We ran r²SCAN+U on SrLaCrO4 (space group I4mm) and found that its total magnetic moment per atom is 0.00 μB per atom.
When Sb2O5 (space group C2/m) is calculated with HSE06, the atomic volume is 12.0 Å³/atom. Experimentally, Sb2O5 (C2/c) has a volume of 11.37 Å³/atom (diffraction).
We ran HSE06 on K2Si2O5 (potassium disilicate) (space group I4/m) and found that its calculated smallest direct band-gap energy Eg,dir is 5.73 eV.
We ran vdW-DF-cx on the (001) surface of Nb2Se (space group P4/nmm) and found that its E_vac − EF is 4.11 eV.